When C18H20N4NiO6 (P-1, No. 2) is calculated with r2SCAN+rVV10, the electron effective mass m* is 10.00 m_0.
When Ba1 I8 K6 (Fm-3m, No. 225) is calculated with r2SCAN+rVV10, the potassium 3p occupation number per atom is 6.0, the centroid of the occupied K 3p PDOS (E_VBM = 0) is -12.26 eV, the barium 5p occupation number per atom is 6.0, the centroid of the occupied Ba 5p PDOS (E_VBM = 0) is -11.65 eV, the iodine 5p occupation number per atom is 5.7 and the centroid of the occupied I 5p PDOS (E_VBM = 0) is -0.58 eV.
We ran DFT (r2SCAN) on LaScIn6 (P4/mmm) and found that its volume per atom is 25 Å^3/atom.
We ran DFT (r2SCAN) on LuH3 (P-3c1) and found that its DOS at the Fermi level is 0.013 per eV per atom.
When VMn2Ga5 (I4/mmm) is calculated with DFT (r2SCAN), the size of the Mn NMR quadrupolar coupling C_Q is 35.8 MHz and the highest Mn NQR frequency is 10.7 MHz.
When In1 La2 Rb3 S6 (C2/m, No. 12) is calculated with r2SCAN+rVV10, the energy above the convex hull is 63 meV atom⁻¹, the E_coh per atom is 4.46 eV atom⁻¹ and the ρ is 4.06 g cm⁻³.
We ran DFT (r2SCAN) on Al1 La1 O3 (P-1, No. 2) and found that its electron effective mass along an axis tilted 14 degrees from [1−11] is 0.83 m_0, its electron effective mass along an axis tilted 13 degrees from [011] is 1.0 m_0 and its electron effective mass along an axis tilted 12 degrees from [110] is 1.2 m_0.
We ran DFT (r2SCAN) on CmIrO4 (P2_1/c, No. 14) and found that its first-neighbor distance r(Ir–O) is 1.93 Å and its d_NN(Cm–O) is 2.25 Å.
We ran r2SCAN+U shifted to the HSE06 gap on Br4 Rb1 U1 (C2/c, No. 15) and found that its high-frequency dielectric constant ε_∞ is 10.3, its 589 nm refractive index is 1.68, its optical anisotropy Δn in the long-wavelength limit is 3.059, its birefringence (λ = 589 nm) is 0.883, its absorption threshold for vertical transitions at α = 1 μm⁻¹ is 0.60 eV and its theoretical E_onset − E_g is 0.00 eV.
We ran r2SCAN+U on Bi1 Ni1 O6 Pt1 (P4_2nm, No. 102) and found that its platinum 5d occupation number per atom is 7.3, its centroid of the occupied Pt 5d PDOS (E_VBM = 0) is -4.63 eV, its oxygen 2p occupation number per atom is 4.9 and its centroid of the occupied O 2p PDOS (E_VBM = 0) is -3.35 eV.
When CaYS2 (P63/mmc) is calculated with DFT (r2SCAN), the worst-axis resistivity scaling figure of merit ρ_0 × λ is 20.2 ×10⁻¹⁶ Ω m².
We ran r2SCAN+rVV10 on Al1 La3 O1 (Cmcm, No. 63) and found that its lanthanum 5d occupation number per atom is 2.0, its centre of gravity of the occupied La 5d states with respect to the Fermi energy is -1.65 eV, its lanthanum 4f occupation number per atom is 0.1, its centre of gravity of the occupied La 4f states with respect to the Fermi energy is -1.84 eV, its aluminum 3p occupation number per atom is 2.1 and its centre of gravity of the occupied Al 3p states with respect to the Fermi energy is -1.22 eV.
When Al1 B1 Cs1 H1 O9 P2 (P2_1/c, No. 14) is calculated with DFT (r2SCAN), the formation energy from the elements is -2.5 eV atom⁻¹.
We ran DFT (r2SCAN) on Sn-119 Moessbauer spectrometry of O4 Sn1 Zr1 (C2/c, No. 15) and found that its Sn Mössbauer shift δ (w.r.t. CaSnO3 or SnO2) is 0.19 mm/s, its quadrupole splitting ΔE_Q of Sn is 0.75 mm/s, its V_zz at the Sn nucleus is -8.99 ×10²¹ V/m² and its electric field gradient asymmetry η at the tin nucleus is 0.19.
We ran DFT (r2SCAN) on Ca1 Pt8 Sc3 (R3m, No. 160) and found that its V_zz at the Ca nucleus is 0.06 ×10²¹ V/m², its electric field gradient asymmetry η at the calcium nucleus is 0.00, its size of the Ca NMR quadrupolar coupling C_Q is 0.059 MHz and its highest Ca NQR frequency is 0.013 MHz.
We ran DFT (r2SCAN) on Cu1 Pd1 Ti2 (I4/mmm, No. 139) and found that its 3d-projected local density of states at the Fermi level per eV per titanium atom is 1.04, its 4d-projected local density of states at the Fermi level per eV per palladium atom is 0.26 and its 3d-projected local density of states at the Fermi level per eV per copper atom is 0.15.
When Ba4 I6 O1 (P6_3mc, No. 186) is calculated with r2SCAN + spin-orbit coupling, the spin splitting of the valence band is 0.00 meV and the conduction-electron spin splitting is 0.00 meV.
We ran DFT (r2SCAN) on Ga1 Ni4 Ta1 (C2/m, No. 12) and found that its Re ε_r at 633 nm wavelength is 5.3 and its imaginary part of the dielectric constant at a wavelength of 633 nm is 17.
When Al2 Cl6 I2 Mn1 (C2/m, No. 12) is calculated with r2SCAN+U+rVV10, the separation of the two highest valence bands in the VBM spin channel is 0.11 eV.
When monoclinic InSe is calculated with r2SCAN+rVV10, the modulus of elasticity in shear is 18.2 GPa, the E-modulus is 45.6 GPa, the transverse contraction ratio is 0.25, the ρ is 6.04 g cm⁻³, the bulk modulus B is 20.2 GPa and the elastic anisotropy (universal index) is 5.4. As measured, it has a bulk modulus of 44 GPa (equation-of-state fit). As measured, InSe (phase not stated) has a density of 5.55 g/cm³.
When Cr3 O24 Ta8 (Imm2, No. 44) is calculated with r2SCAN+U, the first-neighbor distance r(Ta–O) is 1.81 Å and the first-neighbor distance r(Cr–O) is 1.86 Å.
We ran DFT (r2SCAN) on Ge1 Ir1 Sc1 (Pnma, No. 62) and found that its theoretical E_gap is 0.0 eV.
When Al2SiO4F2 (Pnma) is calculated with DFT (r2SCAN), the V_zz at the Al nucleus is -0.51 ×10²¹ V/m², the electric field gradient asymmetry η at the aluminum nucleus is 0.23, the size of the Al NMR quadrupolar coupling C_Q is 1.79 MHz, the highest Al NQR frequency is 0.532 MHz, the V_zz at the Si nucleus is 0.66 ×10²¹ V/m² and the electric field gradient asymmetry η at the silicon nucleus is 0.97.
When YBiCl6 (C2) is calculated with r2SCAN + spin-orbit coupling, the spin splitting of the valence band is 15 meV and the conduction-electron spin splitting is 120 meV.
We ran DFT (r2SCAN) on In5 Y3 (Cmcm, No. 63) and found that its Re ε_r at 633 nm wavelength is -2.3 and its imaginary part of the dielectric constant at a wavelength of 633 nm is 20.
When F5 K1 N2 O2 S1 (P2_1/m, No. 11) is calculated with r2SCAN+rVV10 shifted to the HSE06 gap, the refractive index n_b at 589 nm is 1.45, the refractive index for 589 nm light polarised at an angle of 11° to the a-axis is 1.62 and the n at 589 nm along the indicatrix axis 22° from the crystallographic c axis is 1.69.
When Ca2Pt4Ga3Ge (P-4m2) is calculated with DFT (r2SCAN), the modulus of elasticity in shear is 31.9 GPa, the E-modulus is 87.9 GPa, the transverse contraction ratio is 0.38, the ρ is 10.2 g cm⁻³, the bulk modulus B is 119 GPa and the elastic anisotropy (universal index) is 0.51.
We ran DFT (r2SCAN) on K2BiSbS4 (P2/m) and found that its E_g (r2SCAN, no SOC) is 1.30 eV.
We ran r2SCAN+rVV10 shifted to the HSE06 gap on Bi2 K3 S6 Y1 (C2/m, No. 12) and found that its n_∞ is 2.53, its high-frequency dielectric constant ε_∞ is 6.41, its 589 nm refractive index is 2.74, its optical anisotropy Δn in the long-wavelength limit is 0.220, its birefringence (λ = 589 nm) is 0.302 and its V_d is 9.2.
We ran r2SCAN + spin-orbit coupling on C10H10B2N4 (P2_1/m, No. 11) and found that its E_g (r2SCAN+SOC) is 4.34 eV.
We ran r2SCAN+rVV10 on Cs2Li3Br5 (C2/m) and found that its valence-band separation E_v1 − E_v2 is 0.13 eV.
We ran r2SCAN shifted to the HSE06 gap on Bi1 Cd2 Na1 O4 (I-4m2, No. 119) and found that its n_∞ is 2.53, its high-frequency dielectric constant ε_∞ is 6.39, its 589 nm refractive index is 2.83, its optical anisotropy Δn in the long-wavelength limit is 0.075, its birefringence (λ = 589 nm) is 0.221 and its absorption threshold for vertical transitions at α = 1 μm⁻¹ is 1.49 eV.